Computed values

Crystal & System & Theory & Volume per atom [Å^3/atom] & experiment \\
\hline
L10 AuCu & -1% [100] uniaxial strain & r2SCAN+SOC & 14 & unstrained AuCu (P4/mmm): volume 14.39 Å³/atom (diffraction) \\